DFT results

formula, symmetry, case, method, remark, result, experiment
HfZrGe2O8, I-4, at 2.5 GPa, PET-OMat-S (machine-learned potential), -, V/N 11 Å3/atom, -
PbSnSSe, R3m, -, LAK, doubtful: it relaxed to a cell whose proportions differ from the given one's by over 8%, V/N 31 Å3/atom, -
YInH6O6, #174, -, PBEsol, doubtful, hole effective mass (harmonic mean over directions) 1.092 m₀, -
V3WO8, P2/m, -, PBE, doubtful: it includes the strain energy of another functional's geometry, heat of formation -2.3 eV per atom, -
PbAs2CSe5, #156, -, PBE, doubtful: it includes the strain energy of another functional's geometry, heat of formation 0.4 eV per atom, -
indium monosulfide, -, isolated sheet, PBE, -, CBM depth below vacuum 3.8 eV, -
zinc-blende CdS, F-43m, at 6 GPa, LDA, -, V/N 22 Å3/atom, CdS (F-43m) at ambient pressure: volume 24.81 Å³/atom (diffraction)
TaNbCN, C2, -, PBE, -, V/N 11 Å3/atom, -